Simulation summary

Experiment gives CaTiO3 (Pnma) a bulk modulus of 170 GPa (in situ X-ray diffraction equation of state). orthorhombic CaTiO3 (space group Pnma) was studied in r²SCAN, where its bulk modulus equals 191 GPa.
Cu₄GaP₁₀ (space group R3m) was studied in r²SCAN, where its density equals 4.16 g/cm³, its energy above competing phases equals 64 meV/atom, its cohesive energy equals 3.63 eV/atom and its states at Fermi level equals 0.29 per eV per atom.